DFT results

PET-OMat-S+D3(BJ) (machine-learned potential) run on Mo₄S₄SeTe₃ (Pm), -0.5% isotropic strain within the (001) plane finished: strain energy = 0.638 meV atom⁻¹, mean in-plane stress σ_∥ (positive = tensile) = -1.014 GPa
DFT (PBEsol) run on Cs₂InYBr₆ (Fm-3m) (remark: without LO-TO splitting) finished: maximum zone-center phonon frequency (no LO-TO splitting) = 187 1/cm
MACE-MPA-0 (machine-learned potential) run on TaMo₅ (Cmmm) finished: cell volume per atom = 16.1 Å³ per atom
DFT (PBE) run on CsGeClI₂ (Pmmm) finished: K_0 = 18 GPa
r2SCAN meta-GGA run on InAl₂P₃ (Pmm2), uniaxial strain ε = +2% along [010] finished: unit-cell edge length a = 3.963 angstrom, lattice parameter b = 12.15 angstrom, cell parameter along the c axis = 5.550 angstrom, crystallographic density D_x = 3.252 g/cc, mean nearest-neighbour distance = 2.406 angstrom, min. P–1NN distance = 2.369 angstrom
DFT-LDA run on CsCl-type MgPd (Pm-3m), uniaxial strain ε = +3% along [001] finished: cell volume per atom = 14.9 Å³ per atom [expt.: unstrained MgPd (Pm-3m): volume = 15.19 Å³/atom (diffraction)]
r2SCAN meta-GGA run on Zr₂TaNbN₄ (P-6m2), +0.75% isotropic strain within the (11-20) plane finished: density of states N(E) averaged over approximately E_F ± 0.2 eV = 0.382 states/eV per atom
AM05 run on PtPdSi2 (Pmc21), +3% biaxial strain in the (001) plane finished: density of states N(E) averaged over approximately E_F ± 0.2 eV = 0.276 states/eV per atom
GW (G₀W₀@PBE) run on MgZn₃O₄ (Pm) finished: calculated band gap E_g = 2.81 eV [expt.: Mg0.25Zn0.75O (alloy, wurtzite, P63mc): band gap = 3.8 eV (film, 300 K, optical absorption)]
HSE06@PBE run on scheelite-type NaO₄I (I4₁/a), -1.5% isotropic strain within the (001) plane finished: calculated direct gap E_g,dir = 3.943 eV
DFT (PBE) run on WMoN2 (P3m1), +1% biaxial strain in the (10-10) plane finished: cell parameter along the c axis = 6.422 angstrom, crystallographic density D_x = 10.66 g/cc, mean nearest-neighbour distance = 2.012 angstrom, min. Mo–1NN distance = 2.023 angstrom, maximum distance from Mo to its first-shell neighbors = 2.073 angstrom, perpendicular strain ε_⊥ along the (10-10) normal = -1.144 %
SevenNet-0 (machine-learned potential) run on TiMoCN (Cm), -2.4% biaxial strain in the (001) plane finished: strain energy = 13.63 meV atom⁻¹, mean in-plane stress σ_∥ (positive = tensile) = -8.343 GPa
SCAN run on NaTiNBr (R3m) finished: ⟨v_F⟩ = 2.480 10⁵ m/s, maximum site-projected spin moment = 0.838 μB
HSE06@PBE run on aluminum oxychloride (Pmmn), uniaxially strained by +2% along [100], zero transverse strain finished: calculated direct gap E_g,dir = 7.359 eV
DFT (PBE) run on SnSSe, two-dimensional crystal (remark: doubtful) finished: VBM depth below vacuum = 6.07 eV
Stillinger-Weber (force field) run on CdZn₅S₆ (P3m1), +2% isotropic strain within the (0001) plane finished: cell volume per atom = 21.0 Å³ per atom